Computed values

L12 FePt3 / MACE-MPA-0 (machine-learned potential) (remark: not the ground state) / volume per atom 15.0 A^3/atom [observed: volume 14.42 Å³/atom (diffraction)]